Simulation summary

According to GGA-PBEsol, BaSrGa4O8 [P-31m] has an average high-frequency dielectric constant of 3.552, a long-wavelength index of refraction (isotropic average) of 1.885 and a linear birefringence (e-ray index minus o-ray index) of -0.070.
According to N12, BaMgSbH [P3m1] has an average high-frequency dielectric constant of 10.04, a long-wavelength index of refraction (isotropic average) of 3.169 and a linear birefringence (e-ray index minus o-ray index) of -0.282.
At the r²SCAN level, CsKAuSb [Ama2] shows an average high-frequency dielectric constant of 6.580 and a long-wavelength index of refraction (isotropic average) of 2.565.
At the GGA-PBEsol level, Cu2ZnCdV2O8 [C2/m] (+4.5% biaxial strain in the (001) plane, other dimensions held) (remark: doubtful) shows an average high-frequency dielectric constant of 6.464 and a long-wavelength index of refraction (isotropic average) of 2.542.
According to r2SCAN+D4, GaAlN2 [Cm] (+2.25% uniaxial strain along [100], other dimensions held) has an average high-frequency dielectric constant of 4.830 and a long-wavelength index of refraction (isotropic average) of 2.198. Measurements on Al0.5Ga0.5N (alloy, P63mc) find an electronic permittivity of 4.4 (film, in the basal plane, infrared ellipsometry).
At the GGA-PBEsol level, CdZn7Se2Te6 [Pmm2] (-1.6% biaxial strain in the (010) plane) (remark: doubtful) shows an average high-frequency dielectric constant of 8.809 and a long-wavelength index of refraction (isotropic average) of 2.968.
At the GGA-PBEsol level, CsKTe [F-43m] shows an average high-frequency dielectric constant of 3.611, a long-wavelength index of refraction (isotropic average) of 1.900 and a linear birefringence (e-ray index minus o-ray index) of 0.000.
According to GGA-PBEsol, Li2CdSiSeTe3 [Cm] (remark: doubtful) has an average high-frequency dielectric constant of 7.215 and a long-wavelength index of refraction (isotropic average) of 2.686.
At the r2SCAN+D4 level, ZnAlInO4 [Imma] shows an average high-frequency dielectric constant of 3.716 and a long-wavelength index of refraction (isotropic average) of 1.928.
At the r²SCAN level, Ca6Al3GaAs8 [P1] shows an average high-frequency dielectric constant of 8.753 and a long-wavelength index of refraction (isotropic average) of 2.959.
At the GGA-PBEsol level, LaLuNb2S8 [I-4] (remark: doubtful) shows an average high-frequency dielectric constant of 10.40 and a long-wavelength index of refraction (isotropic average) of 3.224.
At the r²SCAN level, La4O2TeS3 [Cm] shows an average high-frequency dielectric constant of 6.321 and a long-wavelength index of refraction (isotropic average) of 2.514.
At the r²SCAN level, SrCaMgP2 [Cmc2_1] shows an average high-frequency dielectric constant of 7.049 and a long-wavelength index of refraction (isotropic average) of 2.655.
At the GGA-PBEsol level, Cs4OCl2 [I4/mmm] (remark: doubtful) shows an average high-frequency dielectric constant of 2.794 and a long-wavelength index of refraction (isotropic average) of 1.671.
At the r2SCAN+D3(BJ)-ATM level, fergusonite LuNbO4 (+1.6% uniaxial strain along [100]) shows an average high-frequency dielectric constant of 4.600 and a long-wavelength index of refraction (isotropic average) of 2.145.
According to r²SCAN, RbAuC2 [P4_2/mmc] has an average high-frequency dielectric constant of 3.770, a long-wavelength index of refraction (isotropic average) of 1.942 and a linear birefringence (e-ray index minus o-ray index) of -0.401.
At the r²SCAN level, SnC [P3m1] (+0.8% biaxial strain in the (0001) plane) (remark: doubtful) shows an average high-frequency dielectric constant of 9.555 and a long-wavelength index of refraction (isotropic average) of 3.091.
At the r2SCAN+D3(BJ)-ATM level, AgInCl3Br [P1] shows an average high-frequency dielectric constant of 2.989 and a long-wavelength index of refraction (isotropic average) of 1.729.
At the r2SCAN+D3(BJ) level, ScVO4 [P2/c] (at 6 GPa) shows an average high-frequency dielectric constant of 6.120 and a long-wavelength index of refraction (isotropic average) of 2.474.
According to r²SCAN, rocksalt MgSe [Fm-3m] (-3% uniaxial strain along [111]) has an average high-frequency dielectric constant of 5.767, a long-wavelength index of refraction (isotropic average) of 2.401 and a linear birefringence (e-ray index minus o-ray index) of -0.013. When unstrained MgSe (rock salt, Fm-3m) is measured, the electronic permittivity is 5.9 and the refractive index is 2.44 (at 589 nm).
At the r2SCAN+D3(BJ)-ATM level, SiCN2 [Pmn2_1] (+1% biaxial strain in the (001) plane) shows an average high-frequency dielectric constant of 5.130 and a long-wavelength index of refraction (isotropic average) of 2.265.
At the GGA-PBEsol level, Tl2SBr2Cl4 [I4/mmm] shows an average high-frequency dielectric constant of 5.796 and a long-wavelength index of refraction (isotropic average) of 2.408.
At the r²SCAN level, InTaO4 [Cmmm] shows an average high-frequency dielectric constant of 4.579, a long-wavelength index of refraction (isotropic average) of 2.140 and a minimum optical phonon frequency ω_min at the Γ point (imaginary modes negative) of 10.30 cm^-1.
According to BLYP, LiInO2 [I-42d] has an average high-frequency dielectric constant of 3.901, a long-wavelength index of refraction (isotropic average) of 1.975 and a linear birefringence (e-ray index minus o-ray index) of 0.045.